Calculated properties

trigonal ZrW2Cr3N6 (P312) was studied in DFT (PBEsol), where its volume per atom equals 9.4 Å^3/atom.

SrBa2NSb (P4/mmm) was studied in r2SCAN meta-GGA, where its volume per atom equals 31.7 Å^3/atom.

In3Bi3Te2Se4 (P1) was studied in MACE-MPA-0 (machine-learned potential), where its volume per atom equals 32.5 Å^3/atom.

rhombohedral Pd5Sn (R32) was studied in SevenNet-l3i5 (machine-learned potential), where its volume per atom equals 16.2 Å^3/atom.

Within DFT (PBEsol), monoclinic RuSbS (P21) is found to have a volume per atom of 18.1 Å^3/atom.

Within r2SCAN meta-GGA, tetragonal Y2Sc2Ge2N (I4/mmm) is found to have a volume per atom of 20.0 Å^3/atom.

Within DFT (PBEsol), RhCo (P-3m1) is found to have a volume per atom of 12.2 Å^3/atom.

monoclinic HfSnS4 (C2/c) was studied in PET-OMAD-S+D3(BJ) (machine-learned potential), where its volume per atom equals 20.9 Å^3/atom.

tetragonal Nb3Se12I (P4/mnc) was studied in DFT (PBEsol), where its volume per atom equals 26.3 Å^3/atom. Measurements on it find a volume of 26.91 Å³/atom (diffraction).

cubic Mg2NH (Fd-3m) was studied in SCAN+rVV10, where its volume per atom equals 10.9 Å^3/atom.

Within HSE06 hybrid DFT, monoclinic ZnCd2In3P3Se3 (Cm) is found to have a volume per atom of 26.3 Å^3/atom.

Within rev-vdW-DF2, triclinic Mo2O2Br3Cl5 (P1) is found to have a volume per atom of 24.1 Å^3/atom.